Calculated properties

At the r2SCAN+SOC level, Sc4SbBi3(110) surface in P2/c, no. 13 (10.6 Å thin film) shows an electronic density of states near the Fermi level (within about 0.2 eV) of 0.168 states/eV per atom.

At the OFR2 level, gallium-III(101) surface in I4/mmm, no. 139 (9.5 Å thin film) shows a calculated Eg of 0.00 eV. Experimentally, bulk Ga (Cmce) has a band gap of 0 eV (a metal, no gap).

At the DFT (LDA) level, a (001)-oriented film of Fe2PdNi6 (thickness t ≈ 7 Å (ordered-cell indices), Mn substitution at the outermost Ni sites) shows an electronic density of states near the Fermi level (within about 0.2 eV) of 0.786 states/eV per atom, a near-EF spin polarization of -46.30 % and a highest spin moment of any atom of 4.023 μB.

At the EV93 level, Fe substituting for Co in TiVMoCo in P4mm (1 in 8) shows an electronic density of states near the Fermi level (within about 0.4 eV) of 0.906 states/eV per atom, a near-EF spin polarization of 11.29 %, a total spin magnetic moment of the cell of 4.441 μB and a highest spin moment of any atom of 1.219 μB.